Crystal & Symmetry & System & Theory & Remark & Result & lab value \\
\hline
fluorite-type SrCl2 & - & - & PET-OMATPES (a learned potential that was trained on r2SCAN), at its own relaxed structure and not DFT's & - & E_f -2.84 eV atom⁻¹ & formation enthalpy -828.9 kJ/mol (cubic, 298 K) \\
IrGe & Pnma & - & PET-OMat (a learned potential that was trained on PBE), at its own relaxed structure and not DFT's & - & mean atomic volume 16.0 Å³/atom & volume 15.37 Å³/atom (diffraction) \\
scheelite-type BaWO4 & I41/a & - & r2SCAN0 & - & B0 65 GPa & bulk modulus 57 GPa \\
perovskite KCuF3 & I4/mcm & - & PBE+D3 & in its own antiferromagnetic order & net magnetic moment μ 0.00 μ_B/atom & - \\
tetragonal Hf3Ge2 & P4/mbm & - & vdW-DF2 & - & mean atomic volume 20.1 Å³/atom & - \\
cubic CdF2 & - & - & DFT (LDA) & - & highest Γ phonon frequency (with NAC) 390 cm-1; longitudinal optical phonon frequency at the Γ point 390 cm-1 & zone-centre LO phonon 381 cm⁻¹ (fluorite, far-IR reflectance) \\
L12 Cu3Au & Pm-3m & - & DFT (LDA) & - & E_f -0.04 eV atom⁻¹ & formation enthalpy -26.8 kJ/mol (L12) \\
Heusler Mn2VGa & - & - & AM05 & - & E_f -0.27 eV atom⁻¹ & - \\
sigma-Ta2Al & P42/mnm & - & vdW-DF2 & - & mean atomic volume 17.9 Å³/atom & - \\
orthorhombic Ta3N5 & - & - & SCAN & - & E_f -1.21 eV atom⁻¹ & formation enthalpy -849.8 kJ/mol, or -1.101 eV/atom (powder, high-temperature oxide melt drop solution calorimetry) \\
cubic perovskite TlMnCl3 & Pm-3m & - & vdW-DF3-opt2 & - & Mn spin moment 4.19 μB & TlMnCl3 (phase not stated): ordered moment 4.7 μB (for Mn, 77 K) \\
hexagonal Ti3SiC2 & P63/mmc & - & rVV10 & - & net magnetic moment μ 0.00 μ_B/atom & - \\
orthorhombic Fe7C3 & Pnma & - & rev-vdW-DF2 & - & net magnetic moment μ 1.16 μ_B/atom & - \\
hcp Lu & - & - & DFT-PBEsol & - & Lu spin moment 0.00 μB & - \\
B4C & Cm & - & HSE06+D3 & - & static relative permittivity 7.6 & B4C (rhombohedral, R-3m): static permittivity 10 \\
B-type Sm2O3 & - & - & SCAN & - & length of lattice vector a 14.181 angstrom; cell length b 3.607 angstrom; c 8.828 angstrom; angle β between lattice vectors a and c 99.99 degrees & a = 14.16, b = 3.621, c = 8.84 Å (powder X-ray diffraction, on the paper's own axes) \\
monoclinic Ga4SnSe7 & Pc & at the r2SCAN+rVV10 geometry & DD-RSH-CAM with spin-orbit coupling & - & theoretical smallest direct gap 3.05 eV & band gap 2.55 eV (monoclinic, single crystal) \\
K2Mn(SO4)2·2H2O & P-1 & - & DFT-PBEsol & - & length of lattice vector a 6.514 angstrom; c 10.686 angstrom; lattice angle α 72.42 degrees; angle β between lattice vectors a and c 74.09 degrees & - \\
rhombohedral Bi2MnTe4 & R-3m & - & SCAN & - & C33 24.6 GPa; C44 13.7 GPa; C66 21.2 GPa & - \\
rock-salt NbC & Fm-3m & - & optB88-vdW & - & C33 659 GPa; C44 168 GPa; C66 168 GPa & C44 150 GPa (rock salt, single crystal) \\
siderite (FeCO3) & R-3c & - & DFT-HSE06 & in its own antiferromagnetic order & net magnetic moment μ 0.00 μ_B/atom & - \\
RbOs2O6 β-pyrochlore & - & - & PBE0 & - & E_f -1.10 eV atom⁻¹ & - \\
orthorhombic Mn2SiO4 & Pnma & - & AM05 & - & polycrystalline shear modulus G 41.8 GPa; effective isotropic Young modulus Y 112 GPa; polycrystalline Poisson's ratio ν 0.344; C11 150 GPa; C12 86.5 GPa; C13 80.9 GPa & shear modulus 53.1 GPa (single crystal, 295 K, Brillouin spectroscopy), Poisson's ratio 0.315 (300 K, isotropic aggregate average, from elastic constants) \\
D03 Mn3Si & - & - & r2SCAN+rVV10 & - & E_coh 4.04 eV atom⁻¹ & - \\
orthorhombic Ba8Sn4S15 & Pca21 & at the r2SCAN+rVV10 geometry & B3LYP & - & theoretical smallest direct gap 3.26 eV & band gap 2.31 eV (orthorhombic) \\
orthorhombic InI & Cmcm & at the r2SCAN+rVV10 geometry & HSE06 with spin-orbit coupling & - & theoretical bandgap 1.37 eV & - \\
sylvanite (AgAuTe4) & - & - & LAK & - & C33 63.1 GPa; C44 12.0 GPa; C66 16.0 GPa & - \\
α-Cr2O3 & - & - & r2SCAN+U & in its own antiferromagnetic order & net magnetic moment μ 0.00 μ_B/atom & - \\
monoclinic Pb7Bi4Se13 & C2/m & at the r2SCAN+rVV10 geometry & LC-ωPBE & - & theoretical bandgap 4.67 eV & optical gap 0.23 eV (at an unstated temperature, by diffuse reflectance) \\
scheelite-type CaMoO4 & I41/a & - & rVV10 & - & mean atomic volume 13.2 Å³/atom & volume 12.98 Å³/atom (diffraction) \\
half-Heusler TiNiSb & - & - & HSE06, corrected for spin-orbit coupling & - & theoretical bandgap 0.00 eV & - \\
Os & P63/mmc & - & BLYP & - & polycrystalline shear modulus G 220 GPa; effective isotropic Young modulus Y 544 GPa; polycrystalline Poisson's ratio ν 0.239; C11 624 GPa; C12 194 GPa; C13 198 GPa & shear modulus 275.2 GPa (single crystal, Hill average of measured single-crystal constants), Young's modulus 675.2 GPa (single crystal, Hill average of measured single-crystal constants), Poisson's ratio 0.253 (A3 (hcp)), C11 749.5 GPa (single crystal, 300 K), C12 229.9 GPa (single crystal, 300 K), C13 217.8 GPa (single crystal, 300 K) \\